GeSSe in No. 156
functional: PBE+D3(BJ)
bulk modulus B0: 40 GPa

Pb2ZrHfO6 in P4/mmm
functional: GGA-PBE
bulk modulus B0: 160 GPa

hafnium tantalum carbide HfTaC2 in No. 123
functional: GGA-PBEsol
bulk modulus B0: 301 GPa

Mn-Co-Pd-Ni compound MnCoPdNi in No. 47
functional: PET-OMat-S (machine-learned potential)
bulk modulus B0: 134 GPa

ordered Ga0.8Al0.2P in No. 8
functional: SevenNet-0 (machine-learned potential)
bulk modulus B0: 73 GPa

indium gallium aluminum antimonide InGa2AlSb4 in No. 8
functional: LDA
bulk modulus B0: 52 GPa

Ga2In2AsSb3 in No. 160
functional: PET-OMAD-S (machine-learned potential)
bulk modulus B0: 46 GPa

rock-salt TaC in Fm-3m
functional: GGA-PBE
bulk modulus B0: 326 GPa
experiment: bulk modulus 330 GPa (298 K, isothermal)

Nb3CP2 in R32
functional: GGA-PBEsol
bulk modulus B0: 215 GPa

ordered GeSe0.5Te0.5 in No. 123
functional: GGA-PBEsol
bulk modulus B0: 62 GPa
experiment: GeSe0.5Te0.5 (alloy, R3m): bulk modulus 43 GPa (synchrotron powder XRD in a diamond anvil cell)

Ti2Hf2Si3Ge in No. 6
functional: SevenNet-l3i5 (machine-learned potential)
bulk modulus B0: 136 GPa

Ti7HfSi7Ge in No. 6
functional: PET-OMat-S (machine-learned potential)
bulk modulus B0: 143 GPa

NiAg in P-6m2
functional: EAM (force field)
bulk modulus B0: 126 GPa

germanium
functional: PET-MAD-S 1.6 (machine-learned potential)
bulk modulus B0: 60 GPa
experiment: bulk modulus 77 GPa (experimental reference value)

B1 holmium(III) nitride
functional: PET-OMat-S (machine-learned potential)
bulk modulus B0: 161 GPa

HfTa2CN2 in P-3m1
functional: MACE-MPA-0 (machine-learned potential)
bulk modulus B0: 300 GPa

ordered In0.5Ga0.5Te in No. 187
functional: MACE-MPA-0+D3(BJ) (machine-learned potential)
bulk modulus B0: 26 GPa

wurtzite AlN in P63mc
functional: MACE-MPA-0+D3(BJ) (machine-learned potential)
bulk modulus B0: 178 GPa
experiment: bulk modulus 210.1 GPa (wurtzite, Brillouin scattering)

L11 PtCo
functional: EAM (force field)
bulk modulus B0: 234 GPa

antifluorite Na2S in Fm-3m
functional: GGA-PBEsol
remark: doubtful
bulk modulus B0: 29 GPa
experiment: bulk modulus 49.4 GPa (antifluorite, isothermal, literature value used as model input)

Ni-Cu-Al compound NiCu5Al2 in No. 166
functional: PET-OMat-S (machine-learned potential)
bulk modulus B0: 141 GPa

InScSi2O7 in No. 5
functional: SevenNet-0 (machine-learned potential)
bulk modulus B0: 150 GPa

Rh-Al compound RhAl3 in No. 221
functional: rev-vdW-DF2
bulk modulus B0: 136 GPa

Mn-Fe-Pt-Ni compound MnFe2Pt4Ni5 in No. 47
functional: SevenNet-l3i5 (machine-learned potential)
bulk modulus B0: 202 GPa